Simulation summary

At the DFT-r2SCAN level, a sheet of CdSnSeTe (+2% biaxial strain in its plane) (remark: without LO-TO splitting) shows an ω_max(Γ) of 173 1/cm. According to vdW-DF-C09, Rh4Co2In2BC (space group I4/mmm) has a magnetization M of 0.10 μB per atom. According to DFT-r2SCAN, CaSr2B2Se6 (space group C2/m, No. 12) has a formation energy from the elements of -1.27 eV per atom. At the DFT-PBEsol level, Pd3AuY2 (space group P4mm, No. 99) shows a formation energy from the elements of -0.79 eV per atom. According to DFT-HSE06, MnPdS2 (space group R-3m) has a largest local magnetic moment (spin contribution) of 3.036 μB. According to PET-OMat-S+D3(BJ) (machine-learned potential), Ga2ClBr5 (space group Pm) has a formation energy from the elements of -1.05 eV per atom. At the DFT-r2SCAN level, ZrHfSi2C4 (space group P3m1, No. 156) (+3% biaxial strain parallel to (0001)) shows a calculated direct band gap of 1.391 eV. According to DFT-PBEsol, SnSi7C8 (space group R3m, No. 160) has a calculated direct band gap of 2.275 eV. According to MACE-MPA-0 (machine-learned potential), NbY3O7 (space group Cmcm, No. 63) has a mean atomic volume of 13.5 Å³/atom. According to DFT-r2SCAN, TiCaSeO6 (space group P312, No. 149) has a calculated band gap E_g of 2.47 eV. According to r2SCAN+rVV10, cuprous cyanide (space group R3m, No. 160) has a mean atomic volume of 14.8 Å³/atom. At the DFT-PBEsol level, Pt5Fe3Mn2 (space group P4/mmm, No. 123) (remark: not the ground state) shows a magnetization M of 1.78 μB per atom. At the SevenNet-l3i5 (machine-learned potential) level, Ni3RuY4 (space group I4/mmm, No. 139) (I4/mmm configuration, 50% heteroatomic pairs) shows a formation energy from the elements of -0.39 eV per atom. According to BEEF-vdW, BiGaS2 (space group C2/c, No. 15) (remark: doubtful: it includes the strain energy of another functional's geometry) has a formation energy from the elements of -0.44 eV per atom. At the DFT-HSE06 level, Ni6InSb (space group P4/mmm) shows a density of electronic states g(E) within roughly 0.2 eV on either side of the Fermi level of 0.413 states/eV per atom. At the DFT-PBEsol level, VZr2HfN4 (space group C2, No. 5) (alternating spin-up and spin-down (110) planes) shows a mean atomic volume of 11.0 Å³/atom. At the SevenNet-0 (machine-learned potential) level, NiBa4SbO8 (space group Cmmm, No. 65) (remark: without LO-TO splitting) shows an ω_max(Γ) of 626 1/cm. At the HSE06+D3(BJ) level, Ti2Se3Te (space group P-6m2, No. 187) (under uniaxial strain of +2.4% in the [0001] direction, other dimensions fixed) shows a calculated band gap E_g of 0.00 eV. At the PET-MAD-S 1.6 (machine-learned potential) level, Nb3TiC2Ge2 (space group P3m1) (remark: without LO-TO splitting) shows an ω_max(Γ) of 590 1/cm. According to DFT (LDA), Sn3CuAg8 (space group P3m1, No. 156) (at 1 GPa) (remark: doubtful) has a density of electronic states g(E) within roughly 0.4 eV on either side of the Fermi level of 0.354 states/eV per atom. At the DFT-PBEsol level, hafnium digermanide (space group I4/mmm, No. 139) shows a mean atomic volume of 17.4 Å³/atom. When HfGe2 (Cmcm) is measured, the volume is 18.03 Å³/atom (diffraction). At the HSE06+D3(BJ) level, C10H12P2O4 (space group P-1, No. 2) shows a calculated band gap E_g of 4.85 eV. According to DFT-PBEsol, PtCoRhTa (space group Pmmm, No. 47) has a mean atomic volume of 13.8 Å³/atom. According to DFT-r2SCAN, C6H7N3O3 (space group P21/c, No. 14) (remark: doubtful) has a m_h* (harmonic average over directions) of 5.194 m₀. At the RPA@PBEsol level, Fe3AlGe2 (space group P6/mmm) (no spin) (remark: doubtful: it includes the strain energy of another functional's geometry) shows a total energy with respect to the ferromagnetically initialised solution of 289.4 meV per Fe atom. According to DFT-r2SCAN, In2YKI6 (space group R3, No. 146) (remark: doubtful) has a CBM effective mass of 1.63 m₀. According to DFT-r2SCAN, Bi2TeO6 (space group Aea2, No. 41) has a mean atomic volume of 13.5 Å³/atom. At the DFT-r2SCAN level, TaSiP (space group P4/nmm) shows a C33 of 439.7 GPa, a C44 of 90.53 GPa, a Poisson's ratio (Voigt–Reuss–Hill average) of 0.235, a polycrystalline longitudinal elastic wave velocity v_l of 6.260 km s⁻¹, a transverse sound velocity v_t of the polycrystalline aggregate of 3.684 km s⁻¹ and a Debye characteristic temperature from elastic data of 491.8 K. At the MS1 level, In3NiCo2 (space group I4/mmm, No. 139) (I4/mmm configuration, 56% heteroatomic pairs) (remark: doubtful: it includes the strain energy of another functional's geometry) shows an energy relative to the P4/mmm ordering of -22.86 meV/atom. At the GAM level, CrP2Se6 (space group R3, No. 146) ((0001) biaxial strain, ε_∥ = +3%, ε_⊥ = 0) shows a magnetization M of 0.22 μB per atom. According to DFT-HSE06, nickel metaborate (space group C2/c, No. 15) (udud magnetic order) has a calculated band gap E_g of 5.25 eV. At the DFT-HSE06 level, Ni2PtPdTi4Si4 (space group Pm, No. 6) shows a ρ_calc of 6.518 g cm⁻³, an avg. NN distance r_NN of 2.416 Å, an a of 6.961 Å, a cell length b of 4.020 Å, a lattice parameter c of 6.976 Å and a β angle of the conventional unit cell of 109.4 deg.